When rhombohedral BiY2FeO6 (space group No. 146) is calculated with TASK (remark: not the ground state), the largest spin moment on one atom is 4.205 μB.
When trigonal MoNb2Se3Te3 (space group No. 156) is calculated with DFT-HSE06, the density of states within about 0.2 eV of the Fermi level is 0.412 states/eV per atom.
We ran PET-OMat-S (machine-learned potential) on ε-titanium(II) oxide (+1.5% biaxial (0001) strain at constant perpendicular cell length) and found that its energy relative to the unstrained cell is 7.897 meV/atom and its mean in-plane stress, positive in tension is 7.477 GPa.
When tetragonal ScCr2Ge2 (space group No. 139) (-1.5% biaxial (001) strain at constant perpendicular cell length) is calculated with DFT-HSE06, the magnetic moment is 0.00 μB per atom.
We ran GAM on orthorhombic ordered In0.8Ga0.2P0.8Sb0.2 (space group No. 44) and found that its bulk modulus is 52 GPa.
We ran SevenNet-0+D3(BJ) (machine-learned potential) on monoclinic C4H12Br4CuN2 (space group No. 15) (at 3 GPa) (remark: without LO-TO splitting) and found that its highest zone-center phonon is 3050 cm⁻¹.
When monoclinic YGaAl2N4 (space group No. 12) (lattice parameters set to InGaAl2N4 values) is calculated with DFT-PBEsol, the hole mass (harmonic mean over directions) is 0.514 m_e.
We ran DFT-HSE06 on Y2AsBi (space group P4/mmm) and found that its volume is 27.9 Å³ per atom.
When triclinic C8H6F3NO (space group No. 2) (at 1.5 GPa) is calculated with HSE06+D3(BJ), the volume is 9.1 Å³ per atom. In the lab, C8H6F3NO (P-1) at ambient pressure shows a volume of 10.30 Å³/atom (150 K, diffraction).
When rhombohedral RbCN (space group No. 160) is calculated with HSE06+BSE, the binding energy of the lowest direct exciton is 2.694 eV, the energy of the lowest bright exciton is 4.608 eV and the refractive index at 589 nm with excitons is 1.635.
When CaPdAl2Ge (space group I4mm) is calculated with DFT-PBEsol, the density of states within about 0.2 eV of the Fermi level is 0.257 states/eV per atom.
When rhombohedral LiLa2FeO6 (space group No. 148) (+1.5% axial strain along [0001] at fixed cross-section) is calculated with LDA+U (remark: not the ground state), the magnetic moment is 0.30 μB per atom.